Computed values

hybrid DFT (HSE06) predicts that Rh3Y2Ge [R-3m] has an average volume per atom of 17.5 Å³/atom.

r2SCAN+rVV10 predicts that TlIrZrMg [F-43m] has an average volume per atom of 18.2 Å³/atom.

hybrid DFT (HSE06) gives Cu3Sc2Mg2 [R-3m] (remark: doubtful: it includes the strain energy of another functional's geometry) a formation energy of -0.14 eV atom⁻¹.

DFT (LDA) predicts that Ag2Ga2SSe3 [R3m] has a near-Fermi-level density of states (DOS, window half-width ≈ 0.2 eV) of 0.598 states/eV per atom.

PET-OMat-S+D3(BJ) (machine-learned potential) predicts that ordered HgS0.5Se0.25Te0.25 [P3m1] (remark: without LO-TO splitting) has a maximum zone-center phonon frequency (no LO-TO splitting) of 269 cm^-1.

DFT (r2SCAN) gives BaNiSnSb [Cmcm] (remark: without LO-TO splitting) a maximum zone-center phonon frequency (no LO-TO splitting) of 202 cm^-1.

optB88-vdW gives AlOs6Si [P4/mmm] a near-Fermi-level density of states (DOS, window half-width ≈ 0.2 eV) of 1.526 states/eV per atom.

r2SCAN+rVV10 predicts that InGaSTe [P-3m1] has a calculated direct gap Eg,dir of 0.176 eV.

MS2 gives In2NiZr6 [P-62m] a near-Fermi-level density of states (DOS, window half-width ≈ 0.4 eV) of 1.148 states/eV per atom.

hybrid DFT (HSE06) gives Be4CdTe5 [I-4m2] a calculated bandgap of 2.48 eV.

DFT-PBEsol gives AlBN2 [R3m] (under an applied pressure of 4.5 GPa) (remark: without LO-TO splitting) a maximum zone-center phonon frequency (no LO-TO splitting) of 1039 cm^-1.

DFT (r2SCAN) gives CuAlS2 [P42/m] a static relative permittivity of 5.3. Measurements on CuAlS2 (I-42d) find a static permittivity of 7.

SG4 gives AgPdYMg [F-43m] a near-Fermi-level density of states (DOS, window half-width ≈ 0.2 eV) of 0.633 states/eV per atom, a ⟨vF⟩ of 6.053 10⁵ m/s, a polarization-averaged intraband plasma energy of 6.017 eV and a ρ × λ (directional average) of 9.351 10⁻¹⁶ Ω m².

r2SCAN+D4 gives Zn3Ca2S4Se [I-4m2] an electron effective mass of 0.29 m_0.

PET-OMat-S (machine-learned potential) predicts that Mn3HgSeTe3 [P3m1] (remark: not the ground state; without LO-TO splitting) has a maximum zone-center phonon frequency (no LO-TO splitting) of 212 cm^-1.

r2SCAN-L predicts that L21 AlCu2Ti ((110) biaxial strain, ε = -1%) has an average volume per atom of 13.3 Å³/atom. Measurements on unstrained AlCu2Ti (Fm-3m) find a volume of 13.66 Å³/atom (diffraction).

SevenNet-0 (machine-learned potential) predicts that ordered Cd0.2Hg0.4Zn0.4Te [R3m] (remark: without LO-TO splitting) has a maximum zone-center phonon frequency (no LO-TO splitting) of 156 cm^-1.

PET-MAD-S 1.6 (machine-learned potential) gives ordered Cd0.75Hg0.25Te [R3m] (under an applied pressure of 1 GPa) (remark: without LO-TO splitting) a maximum zone-center phonon frequency (no LO-TO splitting) of 161 cm^-1.

DFT (LDA) predicts that zirconium disulfide (ZrS2) [P6_3mc] (uniaxially strained by +2.4% along [0001]) has a calculated bandgap of 1.03 eV. When unstrained ZrS2 (1T octahedral layered, P-3m1) is measured, the band gap is 1.68 eV.

DFT (LDA) predicts that Cu2CdGeSTe3 [Cm] has a formation energy of -0.12 eV atom⁻¹.

DFT (r2SCAN) predicts that Co4AlNb [F-43m] (remark: doubtful; without LO-TO splitting) has a maximum zone-center phonon frequency (no LO-TO splitting) of 367 cm^-1.

rev-vdW-DF2 predicts that GaBNP [P3m1] has an average volume per atom of 11.9 Å³/atom.

DFT (LDA) gives ordered In0.2Al0.8Sb0.8As0.2 [R3m] an average volume per atom of 28.4 Å³/atom.

DFT (LDA) predicts that CaMgYZn [P4mm] (remark: doubtful) has a near-Fermi-level density of states (DOS, window half-width ≈ 0.2 eV) of 0.888 states/eV per atom.

DFT-PBEsol predicts that ordered Cd0.75Zn0.25Se0.25Te0.75 [R3m] has a compression modulus of 45 GPa.

WC gives La2AsN [P4/mmm] a near-Fermi-level density of states (DOS, window half-width ≈ 0.2 eV) of 0.169 states/eV per atom and a ⟨vF⟩ of 2.625 10⁵ m/s.

HSE06+D3 predicts that oxygen difluoride (OF2) [I4_1/amd] (under an applied pressure of 0.5 GPa) has a cell length a of 7.124 Å, a c of 7.571 Å, a calculated density of 1.867 g/cc, an average distance from each atom to its closest neighbor of 1.392 Å, a smallest first-neighbour distance of fluorine of 1.392 Å and a maximum distance from F to its first-shell neighbors of 1.392 Å.

DFT-PBEsol gives BeGeSb2 [I-42d] (remark: doubtful) a κL,c(300 K) of 31.99 W m⁻¹ K⁻¹.

MS2 gives ordered Mg0.5Zn0.5Se [Pmma] (remark: doubtful) a hole effective mass (harmonic mean over directions) of 0.356 m_0.

DFT-PBEsol predicts that BiY2SbSe6 [Pm] has a formation energy of -1.07 eV atom⁻¹.

DFT-PBEsol gives delafossite silver aluminate [R-3m] ((10-10) biaxial strain, ε = +0.8%) an average volume per atom of 11.1 Å³/atom. When unstrained AgAlO2 (P63/mmc) is measured, the volume is 11.09 Å³/atom (diffraction).

DD-r2SCANH predicts that Mg5BaP4 [P-3m1] (uniaxially strained by +2.25% along [1-100]) has a calculated bandgap of 1.76 eV.